Computed values

| compound | space group | system | theory | remark | highest phonon wavenumber at q = 0 (without LO–TO splitting) [1/cm] | experimental value |
|---|---|---|---|---|---|---|
| Al2PSb | P3m1 | -1% uniaxial strain along [11-20] | PET-OMAD-S+D3(BJ) (machine-learned potential) | without LO-TO splitting | 417 | - |
| Pb2SnTiO6 | R3m | - | PBEsol | without LO-TO splitting | 775 | - |
| VRuSi | P-62m | - | PET-OMat-S (machine-learned potential) | without LO-TO splitting | 472 | - |
| FeGa | Pm-3m | on the lattice of RuGa | PBEsol | without LO-TO splitting | 199 | - |
| ordered Sn0.5Ge0.5Si2N4 | Pm | - | PET-OMAD-S (machine-learned potential) | without LO-TO splitting | 1039 | - |
| ordered GaP0.5Sb0.5 | R3m | at the lattice parameters of Ga2AsSb | PET-OMAD-S (machine-learned potential) | without LO-TO splitting | 315 | - |
| YScAl2O6 | P21/c | - | SevenNet-l3i5 (machine-learned potential) | without LO-TO splitting | 810 | - |
| Se | P3121 | +1% [0001] uniaxial strain | PBE+D3(BJ) | without LO-TO splitting | 200 | unstrained Se (trigonal, P3121): highest zone-centre phonon = 29.5 meV (A1 mode, Raman) |
| ordered AlSb0.25P0.25As0.5 | Pm | under biaxial strain of -3% in the (001) plane | PET-OMat-S (machine-learned potential) | without LO-TO splitting | 405 | - |
| LiSbS2 | P-3m1 | - | PBEsol | without LO-TO splitting | 324 | - |
| lonsdaleite Ge | - | +0.8% [11-20] uniaxial strain | r2SCAN | without LO-TO splitting | 298 | unstrained Ge (4-layer polytype, P63/mmc): highest zone-centre phonon = 299 cm⁻¹ (powder, Raman) |
| CsTlHfF6 | P3m1 | - | PBEsol | without LO-TO splitting | 575 | - |
| Li2NaPb | Fm-3m | - | r2SCAN | without LO-TO splitting | 279 | - |
| WSeTe | - | freestanding sheet | r2SCAN+D3(BJ) | without LO-TO splitting | 284 | - |
| wurtzite GaN | P63mc | +1.2% [1-100] uniaxial strain | GFN1-xTB (tight binding) | without LO-TO splitting | 460 | unstrained GaN (P63mc): highest zone-centre phonon = 692 cm⁻¹ (300 K, inelastic x-ray scattering) |
| Ti2W2CoCu3 | I4mm | - | EAM (force field) | doubtful: it relaxed to a cell whose proportions differ from the given one's by over 8%; without LO-TO splitting | 279 | - |
| cubic perovskite YAlO3 | Pm-3m | - | PBE | without LO-TO splitting | 759 | - |
| Rb4SeS4 | P-43m | - | PBE | without LO-TO splitting | 267 | - |
| B2 RuAl | Pm-3m | +1.2% biaxial strain in the (001) plane | MACE-MPA-0 (machine-learned potential) | without LO-TO splitting | 276 | - |
| AlSb | F-43m | - | LDA | without LO-TO splitting | 316 | highest zone-centre phonon = 319 cm⁻¹ (infrared reststrahlen reflectivity) |
| ordered In0.25Al0.75N | P3m1 | - | PBE | without LO-TO splitting | 793 | - |
| ordered Ge0.5Si3Sn0.5C3 | R3m | - | PBE | without LO-TO splitting | 855 | - |
| ordered Sr0.5Ca0.5ZrO3 | P4/mmm | - | rigid-ion Morse (force field) | without LO-TO splitting | 950 | - |
| Nb2RuIrO8 | Cmmm | - | SevenNet-0 (machine-learned potential) | without LO-TO splitting | 630 | - |